Computed values

formula	symmetry	theory	result	experiment
S$_5$SeSn$_3$	P3m1, trigonal	PET-OMat-S+D3(BJ) (machine-learned potential)	elastic constant C44 7.58 GPa; Poisson's ratio (Hill average) 0.280	-
fcc Ir	Fm-3m	PBEsol	elastic constant C44 286.6 GPa; Poisson's ratio (Hill average) 0.240; longitudinal speed of sound in a polycrystal 5.600 km/s; transverse speed of sound in a polycrystal 3.276 km/s; elastic Debye temperature 448.2 K	C44 270 GPa (0 K), Poisson's ratio 0.26 (fcc, 293 K), longitudinal speed of sound 5.416 km/s (cubic, 0 K), transverse speed of sound 3050 m/s (fcc), Debye temperature 420 K (low-temperature value)
Cd$_2$Se$_2$SnTe	P$\bar{3}$m1, trigonal	SevenNet-l3i5 (machine-learned potential)	elastic constant C44 23.63 GPa; Poisson's ratio (Hill average) 0.334; longitudinal speed of sound in a polycrystal 3.487 km/s; transverse speed of sound in a polycrystal 1.741 km/s; elastic Debye temperature 194.3 K	-
K3TiF7	P4/mbm	PET-MAD-S 1.6 (machine-learned potential)	elastic constant C44 25.42 GPa; Poisson's ratio (Hill average) 0.324	-
As$_2$In$_3$N	I$\bar{4}$m2, tetragonal	PBEsol	elastic constant C44 34.48 GPa; Poisson's ratio (Hill average) 0.329; Vickers hardness (empirical estimate) 4.199 GPa; longitudinal speed of sound in a polycrystal 4.248 km/s; transverse speed of sound in a polycrystal 2.145 km/s; elastic Debye temperature 250.8 K	-
Bi2Te3	R-3m	GFN1-xTB (tight binding)	elastic constant C44 33.85 GPa; Poisson's ratio (Hill average) 0.366	C44 27.38 GPa (single crystal, 300 K, sound velocity)
NSiWZr	R3m, rhombohedral	PET-OMat-S (machine-learned potential)	elastic constant C44 21.65 GPa; Poisson's ratio (Hill average) 0.447; longitudinal speed of sound in a polycrystal 4.588 km/s; transverse speed of sound in a polycrystal 1.417 km/s; elastic Debye temperature 197.3 K	-
Li$_2$NbO$_6$Ta	P4mm, tetragonal	SevenNet-l3i5+D3(BJ) (machine-learned potential)	elastic constant C44 34.39 GPa	-
Al$_5$Co	R$\bar{3}$c, rhombohedral	EAM (force field)	elastic constant C44 31.42 GPa	-
N$_2$TaTi	R$\bar{3}$m, rhombohedral	MACE-MPA-0 (machine-learned potential)	elastic constant C44 157.7 GPa; Poisson's ratio (Hill average) 0.334; longitudinal speed of sound in a polycrystal 6.188 km/s; transverse speed of sound in a polycrystal 3.091 km/s; elastic Debye temperature 477.7 K	-
hexagonal moly disilicide	-	PBEsol	elastic constant C44 148.8 GPa; Poisson's ratio (Hill average) 0.210; longitudinal speed of sound in a polycrystal 8.258 km/s; transverse speed of sound in a polycrystal 5.001 km/s; elastic Debye temperature 695.6 K	MoSi2 (I4/mmm): Debye temperature 684 K; MoSi2 (tetragonal, I4/mmm): Poisson's ratio 0.167 (about 96% dense, 6.041 g/cc)
beta′-AgZn	Pm$\bar{3}$m, cubic	PBE	elastic constant C44 52.68 GPa; Poisson's ratio (Hill average) 0.391	C44 54.8 GPa (ultrasonic pulse-echo data of Matsuo 1980)
Pd	Fm-3m	r2SCAN	elastic constant C44 64.41 GPa; Poisson's ratio (Hill average) 0.396; longitudinal speed of sound in a polycrystal 4.548 km/s; transverse speed of sound in a polycrystal 1.891 km/s; elastic Debye temperature 258.5 K	C44 71.37 GPa (single crystal, 293 K, ultrasonic), Poisson's ratio 0.39 (fcc), longitudinal speed of sound 4.68 km/s (polycrystal), transverse speed of sound 1932 m/s (polycrystal, 293 K), Debye temperature 274 K (bulk value)
CoCu$_2$Ni$_2$	R3m, rhombohedral	SevenNet-l3i5 (machine-learned potential)	elastic constant C44 54.27 GPa	-
Ge$_3$Hf$_3$N$_8$	R$\bar{3}$m, rhombohedral	SevenNet-l3i5 (machine-learned potential)	elastic constant C44 91.69 GPa; Poisson's ratio (Hill average) 0.263; longitudinal speed of sound in a polycrystal 6.109 km/s; transverse speed of sound in a polycrystal 3.462 km/s; elastic Debye temperature 501.7 K	-
AuCuInBi	P3m1	PET-OMat-S (machine-learned potential)	elastic constant C44 24.78 GPa; Poisson's ratio (Hill average) 0.381; longitudinal speed of sound in a polycrystal 2.957 km/s; transverse speed of sound in a polycrystal 1.298 km/s; elastic Debye temperature 154.3 K	-